Calculated properties

With r²SCAN, we obtain for AlFe2Re [F-43m] (cell parameters taken from MnFe2Al) a DOS within ~0.2 eV of EF of 0.941 states/eV per atom, an average vF of 2.717 10⁵ m/s, a spin polarization near the Fermi level of 21.07 %, a polycrystalline shear modulus in the Voigt-Reuss-Hill approximation of 72.54 GPa, a Young's modulus (Voigt–Reuss–Hill average) of 195.4 GPa and a C11 of 250.4 GPa.

Calculations on LaLi3Al2 [P6/mmm] with HSE (remark: doubtful: the cells may differ in a second way, such as a distortion that only some of them made, so their differences needn't come from the stated change) yield a DOS within ~0.2 eV of EF of 0.507 states/eV per atom.

With SCAN, we obtain for CoPtGeSi [Pm] a DOS within ~0.2 eV of EF of 0.202 states/eV per atom.

Calculations on zirconium monotelluride [P-6m2] (uniaxial strain ∥ [1-100]: +1.5%) with GGA-PBEsol (remark: doubtful: the average over energy may be far from the value at the Fermi level itself, and can even change the other way) yield a DOS within ~0.2 eV of EF of 0.166 states/eV per atom.

Calculations on Al4Mo3 [I4/mmm] with SOGGA yield a DOS within ~0.2 eV of EF of 0.675 states/eV per atom.

Calculations on TiAl3-type InPd3 [I4/mmm] with SOGGA yield a DOS within ~0.2 eV of EF of 0.454 states/eV per atom and an average vF of 5.775 10⁵ m/s.

With PBEsol+SOC, we obtain for Co2MnGe [Fm-3m] (+3% biaxial strain in (001), no Poisson relaxation) a DOS within ~0.2 eV of EF of 0.336 states/eV per atom, a largest local magnetic moment (spin contribution) of 3.064 Bohr magnetons and a magnitude of the largest atomic orbital magnetic moment of 0.030 Bohr magnetons. In the lab, unstrained Co2MnGe (Fm-3m) shows an ordered moment of 3.25 μB (for Mn, XMCD).

Calculations on Fe6PtPdNi2 [P4mm] (-1.5% biaxial strain in the (001) plane) with GGA-PBEsol yield a DOS within ~0.2 eV of EF of 0.799 states/eV per atom, a spin polarization near the Fermi level of -41.68 %, a largest local magnetic moment (spin contribution) of 2.810 Bohr magnetons and a mean biaxial stress (tension positive) of -3.216 GPa.

Calculations on Ti2TaSe6 [C2/m] (biaxially strained by -2.4% in the (001) plane) with HSEsol yield a DOS within ~0.2 eV of EF of 0.307 states/eV per atom.

Calculations on Sn2Ni3Co3 [R3m] with BEEF-vdW (remark: doubtful: the average over energy may be far from the value at the Fermi level itself, and can even change the other way) yield a DOS within ~0.2 eV of EF of 1.299 states/eV per atom.

Calculations on Fe6InSi [R-3m] with GGA-PBEsol yield a DOS within ~0.2 eV of EF of 0.795 states/eV per atom, a spin polarization near the Fermi level of -32.96 %, a largest local magnetic moment (spin contribution) of 2.415 Bohr magnetons, an E_MCA (positive: easy axis, negative: easy plane) of 0.008 meV/atom, a K_MCA (> 0 for an easy axis) of 0.103 MJ/m³ and a μ_orb of the most magnetic element of 0.045 Bohr magnetons.

With GGA-PBEsol, we obtain for AuFe [Pm-3m] (remark: not the ground state) a DOS within ~0.2 eV of EF of 1.592 states/eV per atom, a spin polarization near the Fermi level of -81.76 %, a largest local magnetic moment (spin contribution) of 2.831 Bohr magnetons and a relative energy vs. the P4/mmm polymorph of 96.18 meV/atom. Measurements on AuFe (P4/mmm) find an ordered moment of 2.5 μB (film, for Fe).

With r2SCAN-L, we obtain for Au4HfScSi2 [Amm2] (-2.4% biaxial strain in (001), no Poisson relaxation) a DOS within ~0.2 eV of EF of 0.261 states/eV per atom.

With r²SCAN, we obtain for SnAg3 [Fm-3m] a DOS within ~0.2 eV of EF of 0.219 states/eV per atom, an average vF of 12.11 10⁵ m/s, a C11 of 84.03 GPa, a C12 of 88.14 GPa and a C44 of 44.10 GPa.

Calculations on SnFe3 [P6_3/mmc] with r²SCAN yield a DOS within ~0.2 eV of EF of 0.526 states/eV per atom, a spin polarization near the Fermi level of -30.17 % and a largest local magnetic moment (spin contribution) of 2.611 Bohr magnetons. As measured, it has an ordered moment of 2.27 μB (single crystal, for Fe, 2 K, SQUID saturation magnetisation per Fe).

Calculations on h-zirconium ruthenium phosphide [P-62m] with rSCAN yield a DOS within ~0.2 eV of EF of 0.618 states/eV per atom.

With r²SCAN, we obtain for Hf2Ir2Zn [P4/mbm] a DOS within ~0.2 eV of EF of 0.614 states/eV per atom.

With HISS, we obtain for BiFeCu [P4/nmm] (uniaxial strain ∥ [001]: +0.8%) a DOS within ~0.2 eV of EF of 0.214 states/eV per atom, a spin polarization near the Fermi level of 19.44 % and a largest local magnetic moment (spin contribution) of 3.051 Bohr magnetons.

Calculations on Al3Cu3Ag2Ni2 [Cm] (pressure: 9 GPa) with LDA yield a DOS within ~0.2 eV of EF of 0.370 states/eV per atom.

With v2-sregTM, we obtain for CdO [Fm-3m] (-1% biaxial strain in the (001) plane) a DOS within ~0.2 eV of EF of 0.160 states/eV per atom and an average vF of 2.115 10⁵ m/s.

Calculations on Ni4PdCo [Pm] with GGA-PBEsol yield a DOS within ~0.2 eV of EF of 1.345 states/eV per atom, a spin polarization near the Fermi level of -75.42 % and a largest local magnetic moment (spin contribution) of 1.820 Bohr magnetons.

Calculations on NiV2Ta3 [Cmmm] with WC yield a DOS within ~0.2 eV of EF of 1.159 states/eV per atom.

Calculations on W5Mo4 [C2/m] (-3% biaxial strain in (001), no Poisson relaxation) with GGA-PBEsol yield a DOS within ~0.2 eV of EF of 0.513 states/eV per atom, an E(ε) − E(0) of 68.91 meV/atom and a mean biaxial stress (tension positive) of -25.14 GPa.

Calculations on cubic titanium trialuminide (biaxially strained by -1.5% in the (001) plane) with MN15-L yield a DOS within ~0.2 eV of EF of 0.527 states/eV per atom and an average vF of 5.494 10⁵ m/s.

Calculations on A15 Nb3Pt [Pm-3n] (-1% biaxial strain in the (110) plane) with HSE yield a DOS within ~0.2 eV of EF of 0.942 states/eV per atom, an E(ε) − E(0) of 3.854 meV/atom and a mean biaxial stress (tension positive) of -3.614 GPa.

With mBEEF, we obtain for SnInAg [C2/m] (uniaxial strain ∥ [001]: +1%) a DOS within ~0.2 eV of EF of 0.445 states/eV per atom.

With r2SCAN+SOC, we obtain for AgCu3 [Pmmn] (cell parameters taken from Cu3In) a DOS within ~0.2 eV of EF of 0.324 states/eV per atom.

With GGA-PBEsol, we obtain for TiNb2C2 [P4/mbm] a DOS within ~0.2 eV of EF of 0.305 states/eV per atom.

With r²SCAN, we obtain for Ga3Ir3NbTa2 [Amm2] (cell parameters taken from Ta2NbIr3Al3) a DOS within ~0.2 eV of EF of 0.356 states/eV per atom.

Calculations on Pt5Cr [P4/mmm] with LDA yield a DOS within ~0.2 eV of EF of 1.274 states/eV per atom and a largest local magnetic moment (spin contribution) of 0.001 Bohr magnetons.

Calculations on Ir2PdTa3 [P4/mmm] with SOGGA11 yield a DOS within ~0.2 eV of EF of 0.753 states/eV per atom.

Calculations on WMnSe4 [C2/m] with LDA yield a DOS within ~0.2 eV of EF of 0.656 states/eV per atom, a spin polarization near the Fermi level of -1.23 % and a largest local magnetic moment (spin contribution) of 2.457 Bohr magnetons.